formula & symmetry & system & theory & remark & result & lab value \\
\hline
Cd$_2$AgAu & Fm-3m & - & PBEsol & without LO-TO splitting & highest-frequency Γ mode without LO–TO splitting 133 cm-1 & - \\
Pt & - & - & GFN1-xTB (tight binding) & - & elastic constant C$_{11}$ 198.3 GPa; elastic constant C$_{12}$ 191.1 GPa; elastic constant C$_{44}$ -24.12 GPa & C11 346.7 GPa (single crystal, 300 K), C12 251 GPa (cubic, single crystal, 298 K), C44 76.5 GPa (fcc) \\
β-Sn & - & +2.4% biaxial (001) strain at constant perpendicular cell length & GFN1-xTB (tight binding) & without LO-TO splitting & highest-frequency Γ mode without LO–TO splitting 187 cm-1 & unstrained Sn (β-Sn, I41/amd): highest zone-centre phonon 132.5 cm⁻¹ (Γ5 mode, neutron scattering) \\
AlNiAgTi & P4mm & - & WC & doubtful & magnetization M 0.1 Bohr magnetons per atom & - \\
CuAu-ordered AlGaN$_2$ & P-4m2 & -1% isotropic strain within the (001) plane & r2SCAN+rVV10 & - & atomic volume 11 Å³/atom & - \\
TiZr$_3$N$_4$ & Pm-3m & - & PBEsol & - & electrical resistivity at 300 K 17 μΩ cm & - \\
ThCr2Si2-type Cu$_2$BaS$_2$ & - & - & PBEsol & - & lowest ω$_{opt}$(Γ) (< 0 if imaginary) 77.12 cm-1; lattice thermal conductivity (κ$_{xx}$ + κ$_{yy}$ + κ$_{zz}$)/3 at room temperature 1.852 W/m·K; lattice contribution to the thermal conductivity normal to the c axis at room temperature 1.984 W/m·K; κ$_L$,c(300 K) 1.589 W/m·K; orientation-averaged phonon thermal conductivity at room temperature for isotopically pure material 1.858 W/m·K & thermal conductivity 0.86 W/(m K) (polycrystal, 295 K, laser flash), thermal conductivity 0.6 W/(m K) (polycrystal, 295 K, total thermal conductivity) \\
antifluorite Na$_2$S & Fm-3m & - & PBEsol & - & electron band mass 0.28 mₑ & - \\